First-principles data

rock-salt cadmium telluride
functional: PBE+D3
volume: 27 Å³/atom
experiment: CdTe (F-43m): volume 34.01 Å³/atom (diffraction)

AlGaAsP (Pmm2), +2.4% biaxial strain in the (010) plane
functional: PET-OMAD-S (machine-learned potential)
volume: 22 Å³/atom